Computed values

When BaTiO3 (P4mm) is measured, the electron mass is 6.5 m_e.
Q: What does PBEsol give for cubic perovskite barium titanate?
A: The effective mass of electrons is 0.56 mₑ.

Q: What does WC give for a nanosheet of CdSeMoO6 (both in-plane lattice constants changed by -1.5%)?
A: The effective mass of electrons is 1.60 mₑ.

Q: What does WC give for monoclinic Cs2FeGaS4 (cesium iron gallium sulfide) (space group C2) ((001)-plane biaxial strain: +1.5%) (remark: doubtful)?
A: The effective mass of electrons is 3.77 mₑ.

Q: What does PBEsol give for orthorhombic Na3AgS2 (sodium silver sulfide) (space group Ibam)?
A: The effective mass of electrons is 0.39 mₑ.

Q: What does MS2 give for rhombohedral AlIn3SbP3 (space group R3m)?
A: The effective mass of electrons is 0.12 mₑ.

Q: What does AM05 give for Li2TaNbO6 (space group R-3) (+2% biaxial strain in the (0001) plane)?
A: The effective mass of electrons is 0.60 mₑ.

In the lab, CdGa2S4 (I-4) shows an electron mass of 0.19 m_e (single crystal, in the basal plane, 10 K, analysis of measured exciton spectra).
Q: What does PBEsol+D3 give for cubic cadmium thiogallate (CdGa2S4) (space group Fd-3m) (remark: doubtful: the result may have an error that comes from the set-up or the analysis)?
A: The effective mass of electrons is 0.28 mₑ.

Q: What does r²SCAN give for monoclinic zinc pyroarsenate (Zn2As2O7) (space group C2/m) (+2% (010) biaxial strain, out-of-plane dimension fixed)?
A: The effective mass of electrons is 0.30 mₑ.

Q: What does AM05 give for matlockite (PbFCl) (space group P4/nmm) (at 4 GPa)?
A: The effective mass of electrons is 0.40 mₑ.

Q: What does PBE give for rhombohedral Al2PAs (space group R3m)?
A: The effective mass of electrons is 0.32 mₑ.

Q: What does PBEsol give for orthorhombic In3P2As (space group Imm2) (remark: doubtful: the gap is so narrow that the bands may be inverted)?
A: The effective mass of electrons is 0.02 mₑ.

Task: estimate the WC result for tetragonal HZO (HfZrO4) (space group P-4m2) ((001)-plane biaxial strain: +1.6%).
Answer: effective mass of electrons 0.82 mₑ